DFT results

| crystal | symmetry | system | observed | functional | remark | result |
|---|---|---|---|---|---|---|
| tetragonal CsO2 | I4/mmm | (001) surface, 10.7 Å film | - | DFT (PBE) | - | DOS within ~0.2 eV of E_F 2.355 states/eV per atom |
| CuTi2 | I4/mmm | - | formation enthalpy -24.6 kJ/mol, or -0.08499 eV/atom (calorimetry) | DFT (PBEsol) | - | heat of formation -0.1 eV per atom |
| Al2NiCo | P4/mmm | (110) slab, slab thickness = 8.2 Å | - | DFT (PBE) | - | net magnetic moment μ 0.1 μB/atom |
| Cu2Ni | C2/m | (110) slab, slab thickness = 7.4 Å | - | DFT (PBE) | - | work function Φ 4.5 eV |
| HfO2 | Pca21 | Zr substituting for Hf, 1 in 8 | undoped HfO2 (phase not stated): band gap 5.8 eV (approximate value) | HSE06@PBE | - | calculated largest E_g near the Fermi energy 6.175 eV; calculated HOMO-LUMO gap 6.175 eV |
| iron(II) chromate | - | atomically thin sheet | - | DFT (PBEsol) | - | work function Φ 7.0 eV |
| GaInSb2 | P3m1 | - | - | SevenNet-0 (machine-learned potential) | - | mean atomic volume 33 Å³/atom |
| δ-WN | P-6m2 | (11-20) surface, 8.5 Å film | WN (phase not stated): work function 5 eV | rev-vdW-DF2 | - | work function Φ 4.7 eV |
| Cu2H | C2/m | neutral B interstitial, 36-atom cell, H-rich | - | DFT (r2SCAN) | - | ΔE_f 2.1 eV |
| MoWSTe3 | C2/m | atomically thin sheet, 1 layer thick | - | DFT (PBE) | - | calculated bandgap 1.1 eV |
| WMoSe2Te2 | P-6m2 | Sb substituting for Mo, 1 in 4 | - | HSEsol | doubtful | net magnetic moment of the simulation cell (spin only) 0.500 μ_B; largest on-site spin moment 0.149 μ_B |
| vacancy-ordered double perovskite rubidium hexaiodoplatinate | - | - | band gap 1.33 eV (powder) | DFT (PBE) | - | calculated bandgap 0.3 eV |
| GaIn2As3 | P3m1 | (11-20) slab, slab thickness = 6.3 Å | - | PBE+D3(BJ) | - | E_vac − E_CBM 4.4 eV |
| NiCoAsI | P3m1 | atomically thin sheet, number of layers: 2 | - | rev-vdW-DF2 | doubtful | work function Φ 3.9 eV |
| NaCl-type scandium monosulfide | - | (110) slab, slab thickness = 3.6 Å | - | optB86b-vdW | - | DOS within ~0.2 eV of E_F 1.032 states/eV per atom |
| CrW2HfN2 | P4mm | - | - | DFT (LDA) | - | heat of formation -0.9 eV per atom |
| NbSiC2 | P63mc | (10-10) surface, 13.7 Å film | - | DFT (PBEsol) | - | calculated bandgap 0.0 eV |
| In3Mg | Pm-3m | (111) slab, slab thickness = 8.0 Å | - | DFT (PBE) | - | surface energy σ 0.4 J m⁻² |
| wurtzite aluminium phosphide | - | (11-20) slab, slab thickness = 3.9 Å | - | DFT (PBEsol) | - | nearest-neighbor distance averaged over all atoms 2.302 Å; separation of the film's two opposite outermost atomic planes 2.288 Å; minimum distance between any two atoms 2.302 Å |
| Ga4In4AsP7 | Pm | - | - | DFT (r2SCAN) | - | mean atomic volume 23 Å³/atom |
| AgTi2 | I4/mmm | (110) slab, slab thickness = 4.0 Å | - | DFT (r2SCAN) | - | work function Φ 3.8 eV |
| Ge2SSe3 | - | atomically thin sheet | - | DFT (PBEsol) | doubtful | work function Φ 5.6 eV |
| WTa | - | thin film exposing the (100) face, ~11 Å thick | - | DFT (PBE) | - | work function Φ 4.1 eV |
| D022 titanium trialuminide | - | - | - | DFT (r2SCAN) | - | DOS within ~0.4 eV of E_F 0.412 states/eV per atom |
| AlScYLaO6 | R3 | Ba replacing La, 1 out of 4 | - | MACE-MPA-0 (machine-learned potential) | - | substitution energy E_sub 3.3 eV |
| SnSi5 | Imm2 | (010) slab, slab thickness 17.8 Å, H-passivated | - | DFT (PBEsol) | - | E_vac − E_CBM 3.8 eV |
| Ge3Sn2SiN8 | Pm | - | - | DFT (PBEsol) | doubtful | hole conductivity effective mass (directional harmonic mean) 3.555 m₀ |
| Ca2H2ClBr | P4mm | S replacing Cl, 1 out of 4 | - | PBE+D3(BJ) | - | unit cell dimension a 3.824 Å; c 7.153 Å; ⟨d⟩ from the doped site to its 8 NNs 2.831 Å; change in average atomic volume -0.422 % |
| lithium chloride | - | thin film exposing the (110) face, ca. 7 Å thick, outermost lithium exchanged for silver | - | DFT (PBE) | - | E_vac − E_CBM 4.0 eV |
| KAgSiO3 | C2/c | (001) surface, 7.5 Å film | - | DFT (r2SCAN) | - | IP 5.4 eV |
| CaSrC2As4 | Pmmm | La replacing Sr, 1 out of 4 | - | revPBE | - | DOS within ~0.4 eV of E_F 0.244 states/eV per atom |
| rutile titania | P4_2/mnm | - | volume 10.40 Å³/atom (diffraction) | DFT (PBEsol) | - | mean atomic volume 10 Å³/atom |